Simulation summary

monoclinic HfMoO8Ta2 (P2/m) (2/2 superlattice) was studied in r²SCAN+D3(BJ), where its heat of formation equals -2.70 eV atom⁻¹.

D03 Fe3Ga (Fm-3m) was studied in hybrid DFT (HSE06) (remark: doubtful: the cells may be in different spin or electronic states, so their differences needn't come from the stated change), where its density of electronic states g(E) within roughly 0.4 eV on either side of the Fermi level equals 0.491 states/eV per atom, its spin polarization near the Fermi level equals -54.94 % and its largest single-site spin moment (m_max) equals 3.054 μB. In the lab, it shows an ordered moment of 1.7 μB (for Fe).